Task: estimate the HSE06 result for CaLa2ZrO6 (R3, No. 146).
Answer: ρ_calc 5.578 g/cc, mean NN distance 2.179 angstrom, a-axis length 5.915 angstrom, c-axis length 14.89 angstrom and average La-site bond length (6 nearest neighbors) 2.459 angstrom

Task: estimate the PET-OMAD-S (machine-learned potential) result for SrBi2O6 (P-31m, No. 162) (pressurized to 7.5 GPa).
Answer: average volume per atom 15 Å^3/atom
In the lab, SrBi2O6 (P-31m) at ambient pressure shows a volume of 15.77 Å³/atom (diffraction).

Task: estimate the vdW-DF3-opt2 result for double perovskite Sr2CoNbO6 (Fm-3m, No. 225) (remark: without LO-TO splitting).
Answer: maximum zone-center phonon frequency (no LO-TO splitting) 816 cm⁻¹

Task: estimate the PET-OMat-S (machine-learned potential) result for RuBi2 (Pnnm) (remark: without LO-TO splitting).
Answer: maximum zone-center phonon frequency (no LO-TO splitting) 208 cm⁻¹